ordered Sn0.5Ge0.5O2 [P2/c, no. 13] was studied in GGA-PBEsol, where its mean electron mass equals 0.17 electron masses.

KFeSe2 [C2/c, no. 15] ((001) plane strained biaxially by +3%) was studied in GGA-PBE (remark: not the ground state), where its net moment equals 0.74 μB per atom.

GaAlAsP [Pmm2, no. 25] was studied in GGA-PBEsol, where its lattice constant a equals 3.932 Å, its lattice constant b equals 3.935 Å, its lattice constant c equals 5.560 Å, its density equals 3.910 g/cm³, its mean distance to the nearest neighbour equals 2.394 Å and its shortest distance from P to its first shell of neighbours equals 2.380 Å.

Within PBE+D3(BJ), NbPtSe2Te2 [P2/m, no. 10] is found to have an energy of formation of -0.33 eV per atom.

La7Rh3 [P63mc, no. 186] was studied in AM05 (remark: doubtful: it includes the strain energy of another functional's geometry), where its energy of formation equals -0.45 eV per atom.

In the lab, unstrained As2Te3 (C2/m) shows a volume of 28.45 Å³/atom (diffraction). As2Te3 [C2/m, no. 12] (uniaxial strain ε = -0.8% along [100]) was studied in PBEsol+D3, where its volume equals 27.3 Å³ per atom.

NiCo5Pd2 [P3m1, no. 156] ((0001) plane strained biaxially by -1.5%) was studied in LDA, where its density of states within about 0.2 eV of the Fermi level equals 0.988 states/eV per atom, its spin polarisation near the Fermi level equals -49.37 %, its largest spin moment on one atom equals 1.659 μB, its energy relative to the unstrained cell equals 8.493 meV/atom and its mean in-plane stress, positive in tension equals -8.183 GPa.

Within r²SCAN, a sheet of Sn5S9Se is found to have a computed smallest direct gap of 1.499 eV.

ordered In0.5Al0.5N [P3m1, no. 156] (uniaxial strain ε = -0.75% along [0001]) was studied in GGA-PBEsol, where its lowest optical phonon at the zone centre (negative if imaginary) equals 143.3 cm⁻¹.

Within GGA-PBEsol, ScTaO4 [P-4m2, no. 115] (at the lattice parameters of YTaO4) (remark: doubtful) is found to have a mean electron mass of 0.66 electron masses.

Within GGA-PBEsol, Fe5Co4Pd [P4/mmm, no. 123] is found to have a density of 9.024 g/cm³, a mean distance to the nearest neighbour of 2.439 Å, a lattice constant a of 2.754 Å, a lattice constant c of 15.08 Å and a mean distance from the Pd site to its 8 nearest neighbours of 2.646 Å.

PtAl7 [R-3m] was studied in PET-OMat-S (machine-learned potential), where its lowest optical phonon at the zone centre (negative if imaginary) equals 39.34 cm⁻¹.

Within MS2, α-PbO [P4/nmm, no. 129] (remark: doubtful: it includes the strain energy of another functional's geometry) is found to have an energy relative to the Cmce structure of -41.06 meV/atom.

Experimentally, Cu2O (Pn-3m) has a band gap of 2.17 eV (cuprite). Within HSE06+D3(BJ), cuprite (Cu2O) is found to have a computed band gap of 2.05 eV.

Fe3GaN [Pm-3m, no. 221] was studied in AM05 (remark: doubtful: a missing or small moment may come from starting with too little spin, or none), where its density of states within about 0.2 eV of the Fermi level equals 1.145 states/eV per atom.

ordered Cd0.75Zn0.25S [Pm, no. 6] was studied in r²SCAN, where its computed smallest direct gap equals 1.738 eV.

In2CuSn [P3m1] was studied in revPBE, where its density of states within about 0.2 eV of the Fermi level equals 0.480 states/eV per atom and its mean Fermi velocity equals 8.737 10⁵ m/s.

Experiment gives PVO4 (Cmcm) an ordered moment of 0.8 μB (for V, at 2 K, by neutron diffraction, on a powder). Within GGA-PBEsol, orthorhombic PVO4 [Cmcm, no. 63] (ferromagnetic (001) planes stacked antiferromagnetically) is found to have a largest spin moment on one atom of 1.755 μB and an energy relative to the ferromagnetic start of -36.45 meV per V atom.

GeC [R-3m] (on the lattice of SiC) was studied in rSCAN, where its computed band gap equals 0.27 eV.

Within GGA-PBEsol, CsRbPb2Cl6 [P4/mmm, no. 123] is found to have a volume of 35.2 Å³ per atom.

Sr2Ti2Sb2OF2 [I4/mmm, no. 139] was studied in LAK (remark: doubtful: it includes the strain energy of another functional's geometry), where its energy of formation equals -2.43 eV per atom.

Within PBE+U, NaSrCrO3 [Cmce] is found to have a lattice constant a of 5.355 Å, a lattice constant b of 11.32 Å and a lattice constant c of 12.48 Å.

Within GGA-PBEsol, ordered CaI0.25Br1.75 [Cm, no. 8] is found to have a volume of 33.0 Å³ per atom.

ordered Hf0.5Zr0.5O2 [P-4m2, no. 115] was studied in GW (G₀W₀@PBE), where its computed band gap equals 5.85 eV.

Measurements on unstrained SiC (α, P63mc) find an electron mass of 0.6 m_e (averaged effective mass). Within GGA-PBE, 2H-SiC ((10-10) plane strained biaxially by +0.8%) is found to have a mean electron mass of 0.36 electron masses.

Within AM05, Ti2HgN2 [P4mm, no. 99] (P = 10 GPa) is found to have a volume of 14.4 Å³ per atom.

Within rev-vdW-DF2, GeSi6C7 [R3m] (at 6 GPa) is found to have a volume of 10.6 Å³ per atom.

When unstrained MgO (rocksalt, Fm-3m) is measured, the highest zone-centre phonon is 396 cm⁻¹ (single crystal, 300 K, infrared spectroscopic ellipsometry). Within GGA-PBEsol, wurtzite MgO [P63mc, no. 186] ([11-20] axis strained by +1.6%, remaining dimensions unchanged) (remark: without LO-TO splitting) is found to have a top optical phonon of 514 cm⁻¹.

Within PW91, Li2PtF6 [P42/mnm, no. 136] ((001) plane strained biaxially by +3%) (remark: doubtful) is found to have a mean electron mass of 2.45 electron masses.

Within GGA-PBE, ordered Sn0.5Si0.5C [P3m1, no. 156] (P3m1-ordered, unlike-pair fraction 25%) is found to have a volume of 13.4 Å³ per atom.

Na2HfVO4 [P4/mmm, no. 123] was studied in LDA, where its density of states within about 0.2 eV of the Fermi level equals 0.332 states/eV per atom, its spin polarisation near the Fermi level equals 53.43 % and its largest spin moment on one atom equals 1.738 μB.

TiPt2Pd [P4mm, no. 99] was studied in MACE-MPA-0 (machine-learned potential), where its bulk modulus equals 205 GPa.